{"compound": "rock-salt CaO", "space_group": "Fm-3m", "method": "HSE12s", "theoretical min. direct gap [eV]": 6.075, "measured": "smallest direct gap = 6.88 eV (NaCl type, single crystal, 2 K, direct gap at X point)"}
{"compound": "WZrGe2", "space_group": "P-6m2", "method": "DFT-PBEsol", "remark": "without LO-TO splitting", "top zone-centre optical mode [cm-1]": 276}
{"compound": "NiMn", "space_group": "R-3m", "method": "SCAN+rVV10", "mean atomic volume [Å3/atom]": 11.8, "measured": "NiMn (P4/mmm): volume = 11.89 Å³/atom (diffraction)"}
{"compound": "MgSrTe2", "space_group": "R-3m", "method": "DFT-r2SCAN", "me* [m_0]": 0.38}